{"formula": "orthorhombic Au₂KRbSeS", "sg": "Amm2, orthorhombic", "case": "-0.5% biaxial strain in the (001) plane", "xc": "TPSSh", "theoretical band gap [eV]": 2.63}
{"formula": "rhombohedral Ge₂Sb₂Se₅", "sg": "R3m, rhombohedral", "xc": "rVV10", "softest optical mode frequency at q = 0 (negative if unstable) [cm-1]": 25.28}
{"formula": "orthorhombic ZrHgCu₂Se₂Te₂", "sg": "Fmm2, orthorhombic", "case": "+2% biaxial strain in the (100) plane, other dimensions held", "xc": "MS0", "theoretical band gap [eV]": 0.39}
{"formula": "tetragonal BiMn₂", "sg": "P4/nmm, tetragonal", "xc": "LAK", "remark": "not the ground state", "net magnetization [μ_B/atom]": 2.62}
{"formula": "SrCaIr4Ge4", "sg": "Cmmm", "xc": "HSE06 hybrid DFT", "cell volume per atom [Å^3/atom]": 18.3}
{"formula": "SrNbO3", "sg": "R-3c", "xc": "DFT (PBEsol)", "cell volume per atom [Å^3/atom]": 12.9, "experimental value": "SrNbO3 (Pnma): volume 13.07 Å³/atom (diffraction)"}
{"formula": "rhombohedral tantalum diselenide (TaSe₂)", "sg": "R3̄m, rhombohedral", "case": "+2.25% shear strain between [1-100] and [11-20]", "xc": "HSEsol+SOC", "average DOS within approximately ±0.2 eV of the Fermi level [states/eV per atom]": 0.477, "⟨v_F⟩ [10⁵ m/s]": 5.687}
{"formula": "Zn6Te5S", "sg": "Cm", "case": "+2% biaxial strain in the (001) plane", "xc": "rVV10", "ΔE vs. the undeformed cell [meV atom⁻¹]": 6.075, "average in-plane stress (tensile positive) [GPa]": 1.699}
{"formula": "cubic InCu₄Lu", "sg": "F4̄3m, cubic", "case": "+3.6% biaxial strain in the (001) plane", "xc": "HSE06 hybrid DFT", "average DOS within approximately ±0.2 eV of the Fermi level [states/eV per atom]": 0.098, "ΔE vs. the undeformed cell [meV atom⁻¹]": 20.19, "average in-plane stress (tensile positive) [GPa]": 5.547}
{"formula": "trigonal WNbS₃Se", "sg": "P3m1, trigonal", "xc": "DFT-LDA", "cell volume per atom [Å^3/atom]": 18.4}
{"formula": "cubic Ag₂NiRu", "sg": "Fm3̄m, cubic", "xc": "PET-OMat-S (machine-learned potential)", "C11 [GPa]": 121.8, "C12 [GPa]": 144.4, "C44 [GPa]": 85.55}
{"formula": "cubic SnCu₂Y", "sg": "Fm3̄m, cubic", "xc": "HSE06 hybrid DFT", "softest optical mode frequency at q = 0 (negative if unstable) [cm-1]": 115.0}
{"formula": "orthorhombic ZnRhPt₂", "sg": "Pmm2, orthorhombic", "xc": "SevenNet-0 (machine-learned potential)", "bulk modulus K [GPa]": 197}
{"formula": "LaGaO2S", "sg": "P4mm", "xc": "r2SCAN+D3(BJ)", "formation energy from the elements [eV per atom]": -2.55}
{"formula": "monoclinic gold monosulfide (AuS)", "sg": "C2/m, monoclinic", "case": "-2.25% biaxial strain in the (100) plane, other dimensions held", "xc": "rev-vdW-DF2", "ΔE vs. the undeformed cell [meV atom⁻¹]": 7.601, "average in-plane stress (tensile positive) [GPa]": -2.560}
{"formula": "monoclinic SrGeNb₂O₈", "sg": "C2/m, monoclinic", "case": "-2% biaxial strain in the (001) plane", "xc": "HSE06 hybrid DFT", "theoretical lowest direct bandgap [eV]": 5.943, "ΔE vs. the undeformed cell [meV atom⁻¹]": 4.936, "average in-plane stress (tensile positive) [GPa]": -2.574}